formula & symmetry & case & functional & remark & result & observed \\
\hline
tetragonal hafnium silicate & P-4m2 & - & DFT (PBE) & without LO-TO splitting & maximum zone-center phonon frequency (no LO-TO splitting) 752 cm⁻¹ & HfSiO4 (I41/amd): highest zone-centre phonon = 1018 cm⁻¹ (Raman spectroscopy) \\
orthorhombic tantalum pentoxide & Cmmm & -0.5% biaxial strain in the (100) plane & HSE06@PBE & - & theoretical band gap Eg 3.98 eV & unstrained Ta2O5 (phase not stated): band gap = 3.9 eV \\
monoclinic Zr4RuPt3Si4 & Pm & +1% uniaxial strain along [010] & SevenNet-0 (machine-learned potential) & - & cell volume per atom 16.6 Å3/atom & - \\
orthorhombic La2AuGe3Si3 & Amm2 & at 1 GPa & DFT (PBEsol) & - & cell volume per atom 20.8 Å3/atom & - \\
Sn6S5Se & P-3m1 & - & MACE-MPA-0 (machine-learned potential) & - & bulk modulus 56 GPa & - \\
ScPb2NbO6 & Pmm2 & - & DFT-LDA & doubtful & electron effective mass 0.88 m0 & - \\
C15 TaV2 & Fd-3m & - & DFT (PBE) & - & bulk modulus 197 GPa & bulk modulus = 194 GPa (resonant ultrasound spectroscopy) \\
hexagonal CuNi & P-6m2 & at 7.5 GPa & r2SCAN meta-GGA & - & avg. Fermi velocity vF 3.770 10⁵ m/s & - \\
trigonal ScGe2SbSe5 & P3m1 & - & r2SCAN+rVV10 & - & harmonic mean of the directional hole effective masses 0.468 m0 & - \\
rhombohedral CaFe2ZrO6 & R32 & on the lattice of CaAl2ZrO6 & DFT (PBEsol) & - & total magnetic moment per atom 0.50 Bohr magnetons per atom & - \\
AlTaO4 & Cmmm & - & DFT (PBE) & - & ΔEf -2.89 eV/atom & - \\
monoclinic ScInN2 & C2/m & -2.25% biaxial strain in the (001) plane & RPBE & - & harmonic mean of the directional hole effective masses 0.533 m0 & - \\